AlSi2NbO8 (I-4m2, #119) was studied in GGA-PBE, where its energy of formation equals -2.63 eV/atom.
Within GGA-PBEsol, Mg2SiO4 (magnesium orthosilicate) (P-3m1, #164) (started as P-3m1) is found to have an energy of formation of -2.87 eV/atom. Experimentally, Mg2SiO4 (Pnma) has a formation enthalpy of -2177 kJ/mol (298 K, Kubaschewski's thermochemical tables).
W3Ti2CN4 (P3m1, #156) was studied in GGA-PBEsol, where its energy of formation equals -0.95 eV/atom.
BiLaNaI (P4/mmm, #123) was studied in GGA-PBE, where its energy of formation equals -1.09 eV/atom.
Within r2SCAN+D4, 3R-indium monoselenide is found to have an energy of formation of -0.67 eV/atom. As measured, InSe (R3m) has a formation enthalpy of -118 kJ/mol (rhombohedral, 298 K).
Within SevenNet-l3i5 (machine-learned potential), CdBeSeTe (Amm2, #38) is found to have an energy of formation of -0.23 eV/atom.
Ga4In2V6Sm (Immm, #71) was studied in GGA-PBE, where its energy of formation equals -0.11 eV/atom.
InS (indium monosulfide) (Fm-3m, #225) was studied in PBE+D3(BJ), where its energy of formation equals -0.54 eV/atom. When InS (Pnnm) is measured, the formation enthalpy is -138.1 kJ/mol (298.15 K).
Within PET-OMat-S (machine-learned potential), Ta6CN2 (P-31c) is found to have an energy of formation of -0.85 eV/atom.
BiLiK2I6 (Fm-3m, #225) was studied in GGA-PBEsol, where its energy of formation equals -1.15 eV/atom.
Within MACE-MPA-0 (machine-learned potential), SnPb (Pm-3m, #221) is found to have an energy of formation of 0.06 eV/atom.
In12CuAg2Au (Pmm2, #25) was studied in r²SCAN, where its energy of formation equals -0.03 eV/atom.
Within GGA-PBEsol, TiW2HfSi8 (Amm2, #38) is found to have an energy of formation of -0.32 eV/atom.
AlPtCo (P3m1, #156) was studied in GGA-PBEsol, where its energy of formation equals -0.32 eV/atom.
Within r²SCAN, Al2LuYO6 (P2_1/c, #14) is found to have an energy of formation of -3.42 eV/atom.
Within MACE-MPA-0+D3(BJ) (machine-learned potential), Al2AsSb (R3m) is found to have an energy of formation of -0.22 eV/atom.